Calculations on C2H5N7O4 (P21/c) (pressurized to 0.5 GPa) with CHGNet 0.3.0+D3(BJ) (machine-learned potential) (remark: doubtful: it relaxed to a cell whose proportions differ from the given one's by over 8%) yield a V/N of 9 Å^3/atom. Experiment gives C2H5N7O4 (P21/c) at ambient pressure a volume of 9.37 Å³/atom (153 K, diffraction).
Calculations on Au2NbSe (R-3m) with GGA-PBEsol yield a V/N of 20 Å^3/atom.
Calculations on Pb2CrWO6 (Fm-3m) (uniaxial [110] strain of +0.8%) with GGA-PBEsol yield a V/N of 12 Å^3/atom.
With GGA-PBEsol, we obtain for CdTiO3 (cadmium titanate) (Pnma) (uniaxial [001] strain of +0.8%) a V/N of 11 Å^3/atom. In the lab, unstrained CdTiO3 (Pna21) shows a volume of 11.03 Å³/atom (diffraction).
Calculations on W2Mo2NbCrC6 (Cm) (ε_biax = -2.4% in the (001) plane) with HISS yield a V/N of 10 Å^3/atom.
With MACE-MPA-0 (machine-learned potential), we obtain for Cr5Ni3 (Cmmm) a V/N of 11 Å^3/atom.
Calculations on MgTl2HfTe4 (P4/nbm) with TM yield a V/N of 32 Å^3/atom.
With GGA-PBEsol, we obtain for ordered Cs0.75Na0.25O2 (C2/m) a V/N of 20 Å^3/atom.
With HSE, we obtain for Al2NP (R3m) a V/N of 15 Å^3/atom.
Calculations on Cs4F3Br (Pmmm) with SOGGA11 yield a V/N of 47 Å^3/atom.
With r²SCAN, we obtain for Ti2Nb2IrCu (P4/mmm) a V/N of 16 Å^3/atom.
With PET-OMat-S (machine-learned potential), we obtain for SnMg2F6 (P-62m) (uniaxial [0001] strain of -0.5%) a V/N of 14 Å^3/atom.
With HSE, we obtain for MoAs (molybdenum monoarsenide) (P63/mmc) a V/N of 16 Å^3/atom.
Calculations on Sc4RuNi2Zn (R-3m) with MACE-MPA-0 (machine-learned potential) yield a V/N of 17 Å^3/atom.
With MACE-MPA-0 (machine-learned potential), we obtain for Mo2In2C (P63/mmc) (ε_biax = -1% in the (0001) plane) a V/N of 16 Å^3/atom.
Calculations on W2TiMoS8 (P3m1) with BEEF-vdW yield a V/N of 20 Å^3/atom.
With r2SCAN+D3(BJ)-ATM, we obtain for C4H4As8 (P21/c) (pressurized to 2 GPa) a V/N of 16 Å^3/atom.
Calculations on KNa2Ag3O6 (C2/m) with r²SCAN yield a V/N of 14 Å^3/atom.
With GGA-PBEsol, we obtain for SrCu2GeS4 (P3221) a V/N of 20 Å^3/atom. As measured, SrCu2GeS4 (P32) has a volume of 20.81 Å³/atom (diffraction).
With PET-OMAD-S (machine-learned potential), we obtain for Ag2ZnSiSSe3 (Cm) (+1.2% biaxial strain in the (001) plane) a V/N of 23 Å^3/atom.
Calculations on CsLiTeBr4Cl2 (C2) with HSE yield a V/N of 38 Å^3/atom.
Calculations on Pt3Pd2Cu (P-3m1) (pressurized to 3 GPa) with r²SCAN yield a V/N of 14 Å^3/atom.
With HSE, we obtain for ordered Cd0.5Hg0.25Zn0.25Se0.25Te0.75 (Pmm2) a V/N of 32 Å^3/atom.
With HSE, we obtain for Zr3Ta3In2 (I4mm) a V/N of 21 Å^3/atom.